First-principles data

## BaSrHfS4 (space group Cmmm), +1% biaxial strain in the (001) plane, other dimensions held
r²SCAN+SOC results
remark: doubtful
hole mass (harmonic mean over directions): 0.901 m_e

## BaAgAl6 (space group No. 123)
PET-OMAD-S (machine-learned potential) results
volume: 21.2 Å³/atom

## C10H10Cl2CdN6O2 (space group No. 2)
r²SCAN+D3(BJ) results
longest distance from Cd to its first shell of neighbours: 2.606 Å

## RuIrNi2Al4 (space group No. 25), +1.5% isotropic strain within the (001) plane
TPSS results
remark: doubtful: the k-mesh, or the interpolation on it, may be too coarse
density of states within about 0.2 eV of the Fermi level: 0.429 states/eV per atom

## Cs2MoI6 (space group P-3m1)
SevenNet-0 (machine-learned potential) results
volume: 48.2 Å³/atom

## SrLiP (space group No. 194), lattice parameters set to SrLiAs values
DFT (LDA) results
calculated smallest direct gap: 1.355 eV

## TaWIr3Co3 (space group Amm2), at 20 GPa
DFT-PBEsol results
density of states within about 0.2 eV of the Fermi level: 0.637 states/eV per atom
largest spin moment on one atom: 0.000 μB

## MgBe2Zn2S5 (space group No. 160), -1% isotropic strain within the (10-10) plane
GAM results
volume: 18.5 Å³/atom

## RhPdAs (space group No. 129), -0.8% strain applied along the [100] axis
DFT-r2SCAN results
lattice constant c: 6.182 Å
density: 10.15 g/cm³
mean distance to the nearest neighbour: 2.411 Å
shortest distance from Pd to its first shell of neighbours: 2.398 Å
longest distance from Pd to its first shell of neighbours: 2.398 Å
mean transverse strain: 0.281 %

## silver metasilicate (space group No. 19), +0.8% strain applied along the [010] axis
DFT-r2SCAN results
hole mass (harmonic mean over directions): 2.090 m_e
energy relative to the unstrained cell: 0.055 meV/atom
uniaxial stress, positive in tension: 0.256 GPa

## Li3AcSb2 (space group No. 164)
DFT-PBEsol results
shear modulus (Hill average): 30.12 GPa
Young's modulus (Hill average): 72.98 GPa
elastic constant C11: 89.43 GPa
elastic constant C12: 15.00 GPa
elastic constant C13: 20.61 GPa

## SnMo2S4Te2 (space group No. 8)
DFT-HSE06 results
remark: doubtful: it includes the strain energy of another functional's geometry
formation energy: -0.48 eV/atom

## Ca4Cd2As2BiSb (space group No. 8)
PBE0 results
calculated smallest direct gap: 1.614 eV

## Ba2CdSe2F2 (space group No. 115)
DFT-HSE06 results
calculated band gap: 2.89 eV

## magnesium hexafluorostannate (space group No. 163)
MVS results
remark: doubtful
hole mass (harmonic mean over directions): 5.979 m_e

## K4Te3Se (space group Pm)
TASK results
onset of strong absorption (10 per μm): 2.252 eV
reflectance at 589 nm: 23.10 %
refractive index at 589 nm: 2.850
extinction coefficient at 589 nm: 0.043
refractive index at 193 nm: 2.067
extinction coefficient at 193 nm: 0.417

## Sr2BiSbO4BrCl (space group No. 6)
TPSS results
electron effective mass: 0.93 m_e

## 3R-copper(I) gallium oxide, +0.75% strain applied along the [11-20] axis
DFT-PBEsol results
remark: doubtful
hole mass (harmonic mean over directions): 1.442 m_e

## TaTi2C2 (space group No. 194)
WC results
calculated band gap: 0.00 eV

## CaZrN2O8 (space group No. 147)
DFT-PBEsol results
volume: 10.9 Å³/atom

## Fe2PtNi5 (space group No. 65), +1.5% isotropic strain within the (001) plane
EAM (force field) results
volume: 11.3 Å³/atom

## InSe, sheet
HSE06@PBE results
calculated smallest direct gap: 2.266 eV

## ScInO3 (space group No. 148)
DFT-PBEsol results
electron effective mass: 0.44 m_e

## Ti2Ru2Co2ZnAl (space group No. 115)
DFT-r2SCAN results
elastic constant C33: 330.3 GPa
elastic constant C44: 101.0 GPa
Poisson's ratio (Hill average): 0.301
longitudinal speed of sound in a polycrystal: 6.449 km/s
transverse speed of sound in a polycrystal: 3.441 km/s
elastic Debye temperature: 487.2 K

## Ti3NiPd2Ge2Si (space group No. 38)
DFT-r2SCAN results
formation energy: -0.75 eV/atom

## ScSbS (space group No. 129), +3% strain applied along the [001] axis
PET-OMat-S (machine-learned potential) results
energy relative to the unstrained cell: 7.394 meV/atom
uniaxial stress, positive in tension: 3.576 GPa

## BaCuO2 (space group Cmmm), +1.6% uniaxial strain along [010]
HSE12s results
volume: 15.2 Å³/atom

## WTiCo8Al2 (space group No. 156)
DFT-HSE06 results
remark: doubtful: it includes the strain energy of another functional's geometry
formation energy: 0.00 eV/atom

## ilmenite-type cadmium metastannate, -2% strain applied along the [11-20] axis
DFT-HSE06 results
volume: 12.9 Å³/atom

## double perovskite LiLa2RuO6, -1% strain applied along the [100] axis
DFT-PBEsol results
magnetic moment: 0.30 μB/atom

## C20H16Cl4Cu4N4 (space group No. 2)
r²SCAN+D3(BJ) results
lattice constant b: 9.293 Å
lattice constant c: 9.402 Å
density: 2.201 g/cm³
mean distance to the nearest neighbour: 1.296 Å
lab value: a = 7.425, b = 9.423, c = 9.496 Å (293 K, X-ray diffraction, on the paper's own axes)

## Li2MnCl4 (space group No. 121), +2.4% isotropic strain within the (001) plane
DFT-PBEsol results
largest spin moment on one atom: 4.330 μB
magnetocrystalline anisotropy (positive for an easy axis): -0.002 meV/atom
magnetocrystalline anisotropy per volume (positive for an easy axis): -0.012 MJ/m³
orbital moment of the most magnetic element: 0.003 μB
energy relative to the unstrained cell: 0.568 meV/atom
mean in-plane stress, positive in tension: 0.201 GPa